Simulation summary

Cs3CuO (P6_3/mmc) | DFT (PBE) (remark: doubtful: it includes the strain energy of another functional's geometry) | formation energy -0.43 eV per atom
MgReN2 (P6_3/mmc) | DFT (PBEsol) | formation energy -0.45 eV per atom
BiSb3Se2Te4 (Cm) | DFT (PBEsol) | formation energy -0.18 eV per atom
HfSiC2 (P6_3mc) | PET-OMat-S (machine-learned potential) | formation energy -0.07 eV per atom
NaAgTiWO6 (R3) | DFT (PBE) | formation energy -2.06 eV per atom
BaPbTiSnO6 (Imm2) | vdW-DF | formation energy -2.43 eV per atom
InTe (P63/mmc) | r2SCAN+rVV10 | formation energy -0.44 eV per atom [experiment: InTe (I4/mcm): formation enthalpy = -71.2 kJ/mol (298.15 K, direct synthesis in a calorimetric bomb)]
EuPb3Te4 (Pm-3m) | r2SCAN meta-GGA | formation energy -0.87 eV per atom
NbTi3C4 (Pmmm) | PET-OMAD-S (machine-learned potential) | formation energy -0.89 eV per atom
Y2PtZn (P4/mmm) | r2SCAN meta-GGA | formation energy -0.87 eV per atom
BaPbTi2O6 (Imm2) | DFT (PBE) | formation energy -2.70 eV per atom
MgZnSnSe4 (Aem2) | DFT (PBEsol) | formation energy -0.64 eV per atom
Cd4TeSe2S (P-42m) | DFT (PBE) | formation energy -0.57 eV per atom
Ge3Si3N8 (P-6) | DFT (PBEsol) | formation energy -0.68 eV per atom
ordered AlAs0.75P0.25 (P-43m) | PET-OMat-S (machine-learned potential) | formation energy -0.51 eV per atom
ordered Cs0.5Rb0.5H (R-3m) | PBE+D4 (remark: doubtful: it includes the strain energy of another functional's geometry) | formation energy -0.27 eV per atom